Computed values

Formula, Space group, System, experiment, Method, Remark, Calculated lowest direct bandgap [eV]
Ag2HgSiO4, Pc, +1.6% uniaxial strain along [010], -, hybrid DFT (HSE06), -, 1.073
SbOBr, -, isolated sheet, -, DFT-PBE, -, 1.901
Sn3Ge3N8, R-3m, "+2.25% biaxial strain in the (0001) plane, other dimensions held", -, DFT-PBEsol, -, 0.567
BiRb3SbCl9, P3m1, -, -, DFT-PBEsol, -, 2.741
BiNa3SbCl9, P3m1, -, -, HSE06@PBE, -, 3.527
ordered In0.5Al0.5As0.5P0.5, Pmm2, -, -, GW (G0W0@PBE), -, 1.763
ordered Ge1.5Si1.5N4, Pm, -1% biaxial strain in the (010) plane, -, HSE06@PBE, -, 5.112
GeBi3SbTe7, P3m1, -, -, HSE06@PBE, "doubtful: the step to a band edge, which was taken from another method's bands, may not hold here", 0.525
GaNaK2P2, Ibam, -1.5% uniaxial strain along [010], -, HSE06@PBE, -, 2.049
wurtzite CdS, P6_3mc, at 3 GPa, "CdS (greenockite, P63mc) at ambient pressure: band gap = 2.4 eV", GW (G0W0@PBE), -, 2.035
LaSb5O12, R-3m, -1.2% biaxial strain in the (0001) plane, -, HSEsol, -, 4.709
tetragonal WCaO4, -, -3% biaxial strain in the (001) plane, -, HSE06@PBE, -, 5.854
Hf2SeSF4, P4/mmm, -, -, HSE06@PBE, -, 2.298
TaKO2S, P4/mmm, at 20 GPa, -, hybrid DFT (HSE06), -, 1.361
Ti2SnSrO6, Amm2, -, -, revPBE, -, 2.410
SiO2, P6222, +4.5% shear strain between [11-20] and [1-100], "unstrained SiO2 (P42/mnm): optical gap = 8.75 eV (single crystal, 290 K, optical absorption threshold)", HSE06@PBE, -, 7.523
ordered Cd0.5Zn0.5Te, P-4m2, -, -, DFT-PBEsol, -, 0.827
MgZnTe2, Cmmm, -, -, hybrid DFT (HSE06), -, 2.379
ordered InGa0.5Al0.5S3, R3, -, -, HSE06@PBE, -, 2.112
BiNbLi2O6, R3, "-3% biaxial strain in the (0001) plane, other dimensions held", -, PBE0@PBE, -, 3.766
Ti3Lu4O12, R-3, -, -, DFT-PBEsol, -, 2.695
K2CaZnF6, P4/mmm, -, -, DFT (LDA), -, 5.590
Sn2ZrN4, P2_1/m, at 5 GPa, -, PBE0@PBE, -, 2.970
Mg3As2, Pn-3m, on the lattice of Mg3P2, "unstrained Mg3As2 (cubic, Ia-3): band gap = 2.6 eV", DFT-PBEsol, -, 0.904